Calculated properties

LiHgAsO4 (I-4, #82)
functional: HSE06
calculated band gap: 3.29 eV

Sc2PtSi3 (Amm2, #38)
functional: r2SCAN
calculated band gap: 0.00 eV

BaBi3Fe3TiO12 (P1, #1)
functional: HSE06
calculated band gap: 3.35 eV

TiO2-II (Pbcn)
functional: TASK
calculated band gap: 3.43 eV
experimental value: TiO2 (Pbcn): band gap = 3.18 eV (powder, nanostructure, valence-loss EELS and UV-VIS diffuse reflectance)

orthorhombic FeSi2
functional: HSE06
calculated band gap: 1.60 eV
experimental value: band gap = 0.85 eV (β, direct)

Zn4Te3Se (Pmm2, #25)
functional: HSE06+D3
calculated band gap: 2.11 eV

K2HgTe2 (Ibam)
functional: HSE06
calculated band gap: 1.82 eV

Ag2CdGeTe4 (I-4, #82)
functional: HSE06
calculated band gap: 0.81 eV

Cd2SnGeAs4 (I-4, #82), start: HSE06
functional: GW (G₀W₀@HSE06)
calculated band gap: 0.46 eV

Zn12SnSi5O24 (P1)
functional: r²SCANh
calculated band gap: 4.02 eV

CuAl5Se8 (F-43m, #216)
functional: DD-r²SCANH with spin-orbit coupling
calculated band gap: 1.90 eV

Sb4SiTe7 (P-3m1, #164)
functional: HSE06
calculated band gap: 0.28 eV

NiMnF6 (R-3, #148)
functional: HSE06
calculated band gap: 3.76 eV

Ti2VC2 (R-3m, #166)
functional: r2SCAN
calculated band gap: 0.00 eV

KBi5Nb4O18 (Cm, #8)
functional: HSE06
calculated band gap: 4.25 eV

ScInS3 (Cmc2_1, #36)
functional: G0W0 with spin-orbit coupling
calculated band gap: 3.17 eV